Calculated properties

Nd(HCO2)3 (neodymium formate) [R3m] | r2SCAN+rVV10 | volume: 10.0 Å³/atom [lab value: volume = 10.12 Å³/atom (296 K, diffraction)]
NASICON-type RbZr2(AsO4)3 | r2SCAN | volume: 16.5 Å³/atom